formula, space group, case, experiment, method, remark, result
ullmannite-type IrSbSe, -, -, -, r²SCAN, -, cell volume per atom 20 A^3/atom
InOF, "Fddd, No. 70", -, -, HSE, -, n-type Fermi surface complexity factor N_v*K* from HSE06 1; smallest principal electron effective mass (HSE06) 0.28 m_e; largest principal electron effective mass (HSE06) 0.29 m_e; assured HSE06 conduction-band complexity factor 1; assured DOS mass m_d* for electrons from HSE06 0.28 m_e; HSE06 minimum same-k energy spacing from the lowest conduction band to the next near the conduction band minimum (up to 5 eV) 4.73 eV
Zr3Ba4O10, "I4/mmm, No. 139", -, -, r²SCAN, -, crystallographic density D_x 6.10 g/cm3; ΔE vs. competing phases 0 meV per atom; cohesion energy 6.66 eV atom⁻¹
Sn15Mg16AsO48, "R3, No. 146", -, -, r2SCANh, -, heat of formation -2.3 eV atom⁻¹
In2MgCu2S5, "I-42d, No. 122", -, -, HSE, -, theoretical energy gap 1.6 eV
Ta3GaO9, "Pmma, No. 51", -, -, HSE, -, n-type Fermi surface complexity factor N_v*K* from HSE06 1.7; smallest principal electron effective mass (HSE06) 0.46 m_e; largest principal electron effective mass (HSE06) 6.21 m_e; smallest HSE06 direct gap between the first and second conduction bands near the band edge 0.07 eV; assured HSE06 conduction-band complexity factor 1.7; assured DOS mass m_d* for electrons from HSE06 1.30 m_e
Sn2Co, "I4/mcm, No. 140", -, volume = 18.42 Å³/atom (diffraction), GGA-PBEsol, -, cell volume per atom 18 A^3/atom
YRh2Ge2, I4/mmm, -, -, GGA-PBEsol, -, bulk modulus 149 GPa
Ca7PdPt24O48, Cmmm, -, -, GGA-PBEsol, -, heat of formation -1.1 eV atom⁻¹
double perovskite MgBa2TeO6, -, -, -, HSEsol, -, heat of formation -2.4 eV atom⁻¹
Dy2PbTe4, "P2/m, No. 10", -, -, r2SCAN+rVV10, 4f moments left out, total magnetic moment per atom 0.0 μB per atom
Zr3HfO8, "I-42m, No. 121", -, -, r²SCAN, -, bulk modulus 190 GPa
Au8FeCs8I16Br7, "P1, No. 1", -, -, r2SCAN+rVV10, -, total magnetic moment per atom 0.1 μB per atom
Al2InP3, "Imm2, No. 44", -, -, HSE, -, theoretical lowest direct bandgap 2.33 eV; theoretical E_gap with SO coupling 2.20 eV
CuSrBaSi, "Amm2, No. 38", elements: metals, -, r²SCAN, -, ΔE for the lowest-energy site swap of two unlike atoms -0.20 eV
CdMgPbO4, "Imma, No. 74", -, -, r2SCAN+rVV10, -, CB to CB+1 separation ΔE at the CBM k-point 2.42 eV; minimum energy spacing between the highest and second-highest valence bands near the band edge 0.00 eV; m_h* along the lightest direction 3.98 m_e; m_h* along the heaviest direction 4.64 m_e; energy separation between the VBM and the opposite-spin valence band edge 0.00 eV; splitting between the top two valence bands at the VBM 0.07 eV
Ta16Ni7AgO48, "P-1, No. 2", -, -, r2SCAN+U, -, cell volume per atom 11 A^3/atom
InMg2AgTe4, "I-42m, No. 121", -, -, r2SCAN+rVV10, -, cell volume per atom 34 A^3/atom
V2Ba2O7, "P-1, No. 2", substitutional Bi on the vanadium site, -, the study of a defect in HSE06 (with r2SCAN's lattice and size correction), -, E_C − E_D (HSE06) 3.03 eV; E_A − E_VBM of the defect (HSE06) 3.20 eV; HSE06 energy separation between the deepest defect level and the nearest band edge 2.24 eV
hexagonal Li2O2, "P63/mmc, No. 194", -, "optical gap = 3.0 eV (powder, 295 K, UV/Vis diffuse reflectance)", HSE, -, theoretical lowest direct bandgap 4.40 eV
NbTiC, "P3m1, No. 156", -, -, r²SCAN, -, largest site-resolved magnetic moment 0.19 μB; volume magnetization μ_0M 0.20 T; magnitude of the spin polarization at the Fermi level 44 %; ferromagnetic stabilization energy relative to the lowest competing magnetic order 9 meV per magnetic atom
HgBeSi2As4, "I-4, No. 82", -, -, HSE, -, theoretical energy gap 1.7 eV
Pt2PdTa, "Pmmn, No. 59", -, -, r²SCAN, -, total magnetic moment per atom 0.0 μB per atom
Ag8Al8OS15, C2, -, -, r²SCAN, -, crystallographic density D_x 3.96 g/cm3; ΔE vs. competing phases 36 meV per atom; cohesion energy 4.06 eV atom⁻¹